Computed values

NbAgCo3Ni (space group R3m, rhombohedral) by DFT (PBEsol) => net magnetic moment 0.4 μB/atom
hexagonal Mn3Ge (space group P63/mmc) by r²SCAN+rVV10 => net magnetic moment 2.6 μB/atom; vs observed: Mn3Ge (D0_22, I4/mmm): saturation moment per atom = 0.23 μB (298 K, composition Mn3.4Ge)
Sm2Rh6BC (space group Fm-3m) by HISS => net magnetic moment 0.9 μB/atom
Mg2Sc6FeCo3 (space group I4mm) by r2SCAN meta-GGA => net magnetic moment 0.1 μB/atom
MnCoNi4 (space group Pmm2, orthorhombic), 10 GPa by DFT (PBEsol) => net magnetic moment 0.8 μB/atom
Ba2LaRuO6 (space group R-3, rhombohedral), +2% axial strain along [11-20] at fixed cross-section by HSE06 hybrid DFT (remark: not the ground state) => net magnetic moment 0.3 μB/atom
LaMnNbO6 (space group P312, trigonal) by DFT (PBEsol) => net magnetic moment 0.3 μB/atom
Ba2OsBiO6 (space group R-3, rhombohedral), +1.5% [1-100] uniaxial strain by rev-vdW-DF2+SOC (remark: not the ground state) => net magnetic moment 0.3 μB/atom
PbFe2I6 (space group C2/m, monoclinic) by r²SCAN+rVV10 => net magnetic moment 0.9 μB/atom
NbIrCo4 (space group F-43m, cubic) by DFT (PBEsol) => net magnetic moment 0.9 μB/atom
SrEuPt2Ge6 (space group Amm2, orthorhombic) by r2SCAN meta-GGA => net magnetic moment 0.7 μB/atom
Co5Pd (space group P-3m1, trigonal), 10 GPa by r2SCAN meta-GGA => net magnetic moment 1.6 μB/atom
Ca2MnI6 (space group P-31m, trigonal) by r²SCAN+rVV10 => net magnetic moment 0.6 μB/atom
HfCrPt4 (space group Pmmm, orthorhombic) by HSE06 hybrid DFT (remark: not the ground state) => net magnetic moment 0.5 μB/atom
Cs2SrMnI2Br4 (space group I4/mmm) by LDA (VWN) => net magnetic moment 0.5 μB/atom
MnCo3 (space group Pm-3m) by DFT (PBEsol) => net magnetic moment 0.3 μB/atom; vs observed: Co0.75Mn0.25 (alloy, Fm-3m): saturation moment per atom = 0.5 μB (magnetisation)